Simulation summary

We ran PBEsol+SOC on NaFeO6I in P312, #149 and found that its magnetic moment is 0.22 Bohr magnetons per atom. When Ni8Sn in I4/mmm is calculated with HSE (remark: doubtful: it relaxed to a cell whose proportions differ from the given one's by over 8%), the magnetic moment is 0.60 Bohr magnetons per atom. We ran WC on LuCo4Au in F-43m, #216 and found that its magnetic moment is 0.94 Bohr magnetons per atom. We ran LDA on Rb2VCl3F in Immm, #71 (+0.8% uniaxial strain along [001]) (remark: not the ground state) and found that its magnetic moment is 0.43 Bohr magnetons per atom. When Ir2CoNi in C2/m, #12 (+1.5% uniaxial strain along [100]) is calculated with LDA, the magnetic moment is 0.53 Bohr magnetons per atom. We ran GGA-PBEsol on Ag2CdVTe4 in I-42m, #121 (-0.5% uniaxial strain along [001]) and found that its magnetic moment is 0.12 Bohr magnetons per atom. When NaTiSe2 in I-4m2 is calculated with SCAN+rVV10, the magnetic moment is 0.25 Bohr magnetons per atom. When NiCu2In in P4/mmm, #123 (on the lattice of NiCu2Al) is calculated with optB86b-vdW, the magnetic moment is 0.00 Bohr magnetons per atom. We ran HSEsol on Co2GaGe in Fm-3m and found that its magnetic moment is 0.44 Bohr magnetons per atom. When BaRhSiO6 in P312, #149 is calculated with r²SCAN, the magnetic moment is 0.32 Bohr magnetons per atom. When B2 ZnMn in Pm-3m, #221 is calculated with SCAN+rVV10, the magnetic moment is 1.89 Bohr magnetons per atom. We ran HSE12s on Zr2Ta2CoIrSi4 in C222, #21 and found that its magnetic moment is 0.34 Bohr magnetons per atom. When 1T-VS2 in P-3m1 is calculated with PBEsol+SOC, the magnetic moment is 0.18 Bohr magnetons per atom. When Mn3FeNi2 in P4/mmm, #123 (-3% biaxial strain in the (110) plane) is calculated with vdW-DF-cx (remark: doubtful: the cells may be in different spin or electronic states, so their differences needn't come from the stated change), the magnetic moment is 1.96 Bohr magnetons per atom. When CuAuMnGeSe4 in I-4 is calculated with SCAN, the magnetic moment is 0.62 Bohr magnetons per atom. When Sr2TiGaN in P4/mmm is calculated with r²SCAN, the magnetic moment is 0.22 Bohr magnetons per atom. When Mn3PtN antiperovskite is calculated with HSE (remark: not the ground state), the magnetic moment is 2.42 Bohr magnetons per atom. We ran rev-vdW-DF2 on BaSrLaRuO6 in R3, #146 (-1.5% uniaxial strain along [11-20]) (remark: not the ground state) and found that its magnetic moment is 0.30 Bohr magnetons per atom. When L21 MnFe2Si is calculated with HSE, the magnetic moment is 2.22 Bohr magnetons per atom. In experiments on it, the saturation moment per atom is 0.4625 μB (2 K, spontaneous magnetization). We ran LDA+SOC on Fe3Al in Fm-3m, #225 and found that its magnetic moment is 1.34 Bohr magnetons per atom. Experiment gives it a saturation moment per atom of 1.3 μB. We ran AM05 on Cu2Fe2Te3S in C2, #5 (remark: not the ground state) and found that its magnetic moment is 0.60 Bohr magnetons per atom. We ran HSEsol on infinite-layer LaNiO2 (-1.6% biaxial strain in the (001) plane) (remark: doubtful) and found that its magnetic moment is 0.24 Bohr magnetons per atom. We ran GGA-PBEsol on Er2CuAu in Fm-3m, #225 and found that its magnetic moment is 1.25 Bohr magnetons per atom. We ran LDA on Fe4RuIrAl6 in I4/mmm, #139 and found that its magnetic moment is 0.22 Bohr magnetons per atom.